First-principles data

| Formula | Space group | Case | Functional | Result | measured |
|---|---|---|---|---|---|
| indium (In) | Fm-3m | - | GGA-PBE | cell parameter a 4.768 Å; ρ 7.037 g/cm³; mean distance to the closest neighbouring atom 3.371 Å; smallest interatomic separation 3.371 Å | In (A6, I4/mmm): density = 7.31 g/cm³ (298 K) |
| MgCd2Te3 | I-4m2 | - | r²SCAN | cell parameter a 4.620 Å; cell length c 19.52 Å; ρ 5.036 g/cm³; mean distance to the closest neighbouring atom 2.817 Å; mean interatomic distance between cadmium and its 4 nearest neighbouring atoms 2.840 Å | - |
| Pb2CdS2Se | P3m1 | - | GGA-PBEsol | cell parameter a 4.112 Å; cell length c 10.03 Å | - |
| Fe2AlO4 spinel | Fd-3m | Pb_Al center, substitution level 1/4 | GGA-PBEsol | cell parameter a 8.406 Å; mean dopant-site bond length (CN = 4) 2.140 Å; relative change in volume per atom 5.434 % | - |
| HfZrWMo3 | R3m | Re_Mo center, substitution level 1/12 | GGA-PBEsol | cell parameter a 5.304 Å; cell length c 13.08 Å; mean dopant-site bond length (CN = 6) 2.653 Å; relative change in volume per atom -0.149 % | - |
| Mg4TiSiO8 | P3m1 | F substituting for O (site 1 of 4), 6.25% F | GGA-PBEsol | cell parameter a 5.977 Å; cell length c 4.968 Å; mean dopant-site bond length (CN = 4) 2.007 Å; relative change in volume per atom 0.877 % | - |
| Hf2CoCu | P4/mmm | - | GGA-PBEsol | cell parameter a 4.468 Å; cell length c 3.136 Å | - |
| WSTe | P-3m1 | - | PBE+D3(BJ) | cell parameter a 3.321 Å; cell length c 12.98 Å; ρ 9.201 g/cm³; mean distance to the closest neighbouring atom 2.523 Å; average layer-to-layer distance 6.489 Å | - |
| YSc2AlN4 | Cm | C_N center (next to 1 Al, 4 Sc and 1 Y), substitution level 1/16 | r²SCAN | cell parameter a 10.54 Å; b-axis length 3.172 Å; cell length c 5.667 Å; mean dopant-site bond length (CN = 6) 2.270 Å; relative change in volume per atom 0.756 % | - |
| ordered MoS1.75Te0.25 | Pm | - | PBE+D3(BJ) | cell parameter a 5.504 Å; b-axis length 3.189 Å; cell length c 12.40 Å; β (conventional cell) 90.06 ° | - |
| NaMoO2 | R-3m | - | r²SCAN | cell parameter a 2.836 Å; cell length c 17.69 Å; ρ 6.100 g/cm³; mean distance to the closest neighbouring atom 2.167 Å; smallest interatomic separation 2.130 Å | a = 2.92, c = 17.12 Å (α-NaFeO2 type) |
| aluminum oxide (Al2O3) | R3m | - | GGA-PBE | cell parameter a 3.040 Å; cell length c 17.53 Å | - |
| marcasite FeTe2 | Pnnm | - | GGA-PBEsol | cell parameter a 5.173 Å; b-axis length 6.161 Å; cell length c 3.835 Å; ρ 8.453 g/cm³; mean distance to the closest neighbouring atom 2.515 Å; smallest interatomic separation 2.515 Å | a = 5.26 Å (ε, oP6, on the paper's own axes), density = 8.057 g/cm³ (frohbergite, calculated from X-ray cell) |
| RuOCl2 | Immm | - | PBE+D3(BJ) | cell parameter a 3.554 Å; b-axis length 3.667 Å; cell length c 11.28 Å; ρ 4.246 g/cm³; mean distance to the closest neighbouring atom 2.114 Å; average layer-to-layer distance 5.641 Å | a = 3.52 Å (on the paper's own axes) |
| fluorite-type nickel disilicide | - | In_Si center, substitution level 1/16 | GGA-PBE | cell parameter a 5.497 Å; mean dopant-site bond length (CN = 4) 2.493 Å; relative change in volume per atom 2.963 % | - |
| Ge2Si5 | R3m | B_Si center (site 4 of 10), substitution level 1/30 | GGA-PBEsol | cell parameter a 3.871 Å; cell length c 66.12 Å; mean dopant-site bond length (CN = 4) 2.104 Å; relative change in volume per atom -2.069 % | - |
| VSiC2 | P3m1 | Bi substituting for V (site 2 of 2), 12.5% Bi | r²SCAN | cell parameter a 3.139 Å; cell length c 10.59 Å; mean dopant-site bond length (CN = 4) 2.301 Å; relative change in volume per atom 3.787 % | - |
| Li2HgI4 | P-42m | - | GGA-PBE | cell parameter a 6.535 Å; cell length c 6.299 Å | - |
| Ga4PAs2Sb | P3m1 | - | GGA-PBEsol | cell parameter a 4.037 Å; cell length c 13.30 Å | - |
| ordered Sn0.5Ge0.5Se2 | P-3m1 | - | r²SCAN+D3(BJ) | cell parameter a 3.712 Å; cell length c 12.34 Å | - |
| vanadium aluminum carbide MAX phase | - | B_C center, substitution level 1/8 | r²SCAN | cell parameter a 2.891 Å; cell length c 13.14 Å; mean dopant-site bond length (CN = 6) 2.046 Å; relative change in volume per atom 0.584 % | - |
| diamond-cubic Ge | Fd-3m | - | GGA-PBEsol | cell parameter a 5.687 Å; ρ 5.247 g/cm³; mean distance to the closest neighbouring atom 2.462 Å; closest contact distance among atoms other than hydrogen 2.462 Å | a = 5.657 Å (diamond cubic (cF8-C), secondary phase in Er-Li-Ge alloy, powder X-ray diffraction), density = 5.323 g/cm³ (diamond cubic, 293 K) |
| Si2GeO6 | C2 | - | GGA-PBE | cell parameter a 8.806 Å; b-axis length 4.999 Å; cell length c 5.573 Å; β (conventional cell) 90.66 ° | - |
| ordered Al0.25Ga0.75N | P-43m | - | r²SCAN | cell parameter a 4.471 Å | - |